{"compound": "Cs₂Li₄BiSb (cesium lithium bismuth antimonide)", "space_group": "No. 25", "method": "HSE06", "remark": "without LO-TO splitting", "highest Γ-point phonon frequency [1/cm]": 390}
{"compound": "Zr₄PdAg intermetallic", "space_group": "No. 123", "method": "HISS", "mean density of states in a window of roughly ±0.2 eV centred on EF [states/eV per atom]": 0.394}
{"compound": "beta-Ga2O3", "space_group": "C2/m", "system": "-1.5% biaxial strain in the (010) plane", "method": "r2SCAN", "average volume per atom [A^3/atom]": 10.4, "experiment": "unstrained Ga2O3 (C2/m): volume = 10.44 Å³/atom (273 K, diffraction)"}
{"compound": "Li4CdN2", "space_group": "R-3m", "method": "LDA", "effective mass of electrons [m_e]": 0.62}
{"compound": "HfSiC₂", "space_group": "No. 31", "method": "HSE06", "mean density of states in a window of roughly ±0.2 eV centred on EF [states/eV per atom]": 0.103}
{"compound": "BaAl2AgGe", "space_group": "I4mm", "method": "r2SCAN", "average volume per atom [A^3/atom]": 22.8}
{"compound": "TiVWN₃ (titanium vanadium tungsten nitride)", "space_group": "No. 174", "method": "r2SCAN", "mean density of states in a window of roughly ±0.2 eV centred on EF [states/eV per atom]": 0.075}
{"compound": "ordered LiHgTe₀.₅Se₀.₅", "space_group": "No. 12", "method": "r²SCAN+SOC", "theoretical minimum vertical band gap [eV]": 1.212}